crystal  space group  system  lab value  method  calculated smallest direct gap [eV]
Ba2CaB2O6  C2/m, No. 12  -3% biaxial strain in the (001) plane, other dimensions held  -  HSEsol  5.769
BaTi2SnO6  Fm-3m, No. 225  -  -  TPSS  1.600
orthorhombic MgSiN2  Pna21, No. 33  +3% uniaxial strain along [100]  MgSiN2 (Pna21): smallest direct gap 6.35 eV (film, optical transmittance)  HSE06@PBE  5.781
Ta2O5  Cmmm  +1% biaxial strain in the (001) plane  unstrained Ta2O5 (Amm2): band gap 4.0 eV (powder, diffuse reflectance)  mBJ  4.095
ordered W0.5Mo0.5S1.75Se0.25  P3m1, No. 156  +2% biaxial strain in the (0001) plane, other dimensions held  -  HSE06@PBE  1.340
Li3AgCl3Br  I4mm, No. 107  +2% uniaxial strain along [110]  -  HSE06@PBE  4.811
Bi2Te3  R-3m, No. 166  +0.75% biaxial strain in the (0001) plane  unstrained Bi2Te3 (R-3m): smallest direct gap 0.18 eV  HSE06@PBE  0.475
ordered In0.5Ga0.5As0.25Sb0.75  Cm, No. 8  +1.5% biaxial strain in the (001) plane, other dimensions held  -  PBE0  0.783